Nd3Rh3Si [Cmcm]
functional: r²SCAN
density: 8.46 g/cm³
energy above competing phases: 40 meV/atom
states at Fermi level: 0.62 per eV per atom

Mg<sub>6</sub>Pt [Cmcm]
functional: r²SCAN
energy of formation: -0.4 eV/atom
measured: Mg6Pt (F-43m): formation enthalpy = -206.5 kJ/mol (powder, 298 K, solution calorimetry)

CuKTe [P6<sub>3</sub>/mmc]
functional: HSE
calculated least direct gap: 1.75 eV

(100)-oriented orthorhombic CaMnO<sub>3</sub> surface
functional: r²SCAN+U
surface energy: 1.4 J/m2

Co<sub>3</sub>NZn [Pm-3m]
functional: phonons alone in PBEsol, with the spins held in order, at 300 K
phonon-limited mean free path of electrons at 300 K: 2.8 nm
phonon-limited resistivity at 300 K: 38.03 μΩ cm

AlGe [P-1]
functional: G0W0 from r²SCAN
inelastic mean free path of electrons at 5 eV by G0W0: 3.8 nm

GeLuPt [Pnma]
functional: r²SCAN
rise of the highest Raman-active line for 1% of linear compression: 11.9 cm⁻¹

(211)-oriented C15 HfW<sub>2</sub> surface
functional: r²SCAN
surface energy: 3.4 J/m2

K4CdAs2 [R-3m], (10-11) surface
functional: r²SCAN
surface energy: 0.2 J/m2

Ba<sub>2</sub>Bi<sub>3</sub> [Immm]
functional: r²SCAN
energy of formation: -0.9 eV/atom

BCo<sub>3</sub>O<sub>5</sub> [Pbam], gap: own, wavelength: 432, thickness: 500
functional: r²SCAN+U
calculated height of the onset of absorption above the band gap: 0.34 eV
calculated Kane energy of the transition across the least direct gap: 0.01 eV
refractive index at 432 nm: 2.60
birefringence at 432 nm: 0.138

Bi<sub>2</sub>Pb<sub>2</sub>SeTe<sub>4</sub> [P-3m1]
functional: HSE06+D3
calculated least direct gap: 0.71 eV
density: 8.36 g/cm³
energy above competing phases: 5 meV/atom